Computed values

At the r2SCAN level, HgLiN (R3m) shows a density of 7.952 g/cm³, a mean distance to the nearest neighbour of 2.092 Å, a lattice constant a of 3.118 Å, a lattice constant c of 32.96 Å and a mean distance from the Hg site to its 12 nearest neighbours of 3.132 Å.
At the r²SCAN+D3(BJ) level, AlAuS$_2$ (P4$_2$/m) shows a density of 4.816 g/cm³, a mean distance to the nearest neighbour of 2.293 Å, a lattice constant a of 5.746 Å, a lattice constant c of 6.017 Å and a shortest distance from Au to another atom of 2.311 Å.
According to r2SCAN, ordered Hg$_{0.8}$Mg$_{0.2}$S (R$\bar{3}$m) has a density of 8.018 g/cm³, a mean distance to the nearest neighbour of 2.716 Å, a lattice constant a of 3.860 Å, a lattice constant c of 47.52 Å and a mean distance from the Hg site to its 6 nearest neighbours of 2.757 Å.
At the r2SCAN level, Mg$_2$Sb$_2$Sr (P$\bar{3}$m1) shows a density of 4.146 g/cm³, a mean distance to the nearest neighbour of 2.978 Å, a lattice constant a of 4.725 Å, a lattice constant c of 7.869 Å and a mean distance from the Sb site to its 4 nearest neighbours of 2.880 Å. In the lab, Mg2Sb2Sr (P-3m1) shows a density of 4.2 g/cm³ (Al2CaSi2 type, X-ray density) and a = 4.7, c = 7.83 Å (diffraction).
At the r2SCAN level, F$_6$WZn (R$\bar{3}$) shows a density of 5.851 g/cm³, a mean distance to the nearest neighbour of 1.974 Å, a lattice constant c of 14.23 Å and a mean distance from the W site to its 6 nearest neighbours of 1.966 Å.
At the r2SCAN level, ordered Al$_{0.25}$In$_{0.75}$Se (Pm$\bar{3}$m) shows a density of 5.905 g/cm³, a mean distance to the nearest neighbour of 2.891 Å, a lattice constant a of 5.782 Å, a mean distance from In to its 6 nearest neighbours of 2.891 Å and a mean distance from Al to its 6 nearest neighbours of 2.891 Å.
At the HSE06 level, InSScSe$_3$Zn (P1) shows a density of 4.282 g/cm³, a mean distance to the nearest neighbour of 2.447 Å, a lattice constant a of 5.751 Å, a lattice constant b of 5.819 Å, a lattice constant c of 7.013 Å and a mean distance from In to its 4 nearest neighbours of 2.564 Å.
According to r2SCAN, Al$_6$CuPt (P4/mmm) has a density of 5.917 g/cm³, a mean distance to the nearest neighbour of 2.720 Å, a lattice constant a of 5.502 Å, a lattice constant c of 3.898 Å and a mean distance from the Pt site to its 12 nearest neighbours of 2.771 Å.
According to PBEsol, Au$_3$Cu$_2$Sn (C2/m) has a density of 14.34 g/cm³, a mean distance to the nearest neighbour of 2.698 Å, a mean distance from Cu to its 12 nearest neighbours of 2.818 Å and a mean distance from Au to its 12 nearest neighbours of 2.843 Å.
At the r2SCAN level, AgLi$_2$PS$_2$Se$_2$ (Fmm2) shows a density of 3.615 g/cm³, a mean distance to the nearest neighbour of 2.259 Å, a lattice constant a of 8.091 Å, a lattice constant b of 8.198 Å, a lattice constant c of 10.38 Å and a mean distance from S to its nearest neighbour of 2.058 Å.
According to PBEsol, CuInTe$_2$ (R3m) has a density of 6.104 g/cm³, a mean distance to the nearest neighbour of 2.619 Å, a lattice constant a of 4.354 Å, a lattice constant c of 21.55 Å and a mean distance from the Te site to its 4 nearest neighbours of 2.701 Å. Measurements on CuInTe2 (chalcopyrite, I-42d) find a density of 6.1 g/cm³.
According to r2SCAN, CuInNi$_2$ (P4/mmm) has a density of 9.479 g/cm³, a mean distance to the nearest neighbour of 2.606 Å, a lattice constant a of 3.826 Å, a lattice constant c of 3.539 Å and a mean distance from the Ni site to its 12 nearest neighbours of 2.639 Å.
At the r2SCAN level, Ti6Ga2N (P-3m1) shows a density of 5.513 g/cm³, a mean distance to the nearest neighbour of 2.235 Å, a lattice constant a of 5.724 Å, a lattice constant c of 4.678 Å and a mean distance from the Ga site to its 12 nearest neighbours of 2.856 Å.
According to r2SCAN, Sr3BaS4 (Pm-3m) has a density of 3.766 g/cm³, a mean distance to the nearest neighbour of 3.077 Å, a lattice constant a of 6.153 Å and a mean distance from the Ba site to its 6 nearest neighbours of 3.077 Å.
At the r2SCAN level, ordered LiGa$_{0.5}$Al$_{0.5}$O$_2$ (I$\bar{4}$) shows a density of 3.487 g/cm³, a mean distance to the nearest neighbour of 1.831 Å, a lattice constant a of 4.420 Å, a lattice constant c of 8.513 Å and a mean distance from the Li site to its 4 nearest neighbours of 1.976 Å.
According to r2SCAN, AgAu$_3$Pd$_4$Sc$_4$ (Imm2) has a density of 10.26 g/cm³, a mean distance to the nearest neighbour of 2.803 Å, a lattice constant a of 4.890 Å, a lattice constant b of 9.787 Å, a lattice constant c of 8.818 Å and a mean distance from Ag to its 10 nearest neighbours of 2.888 Å.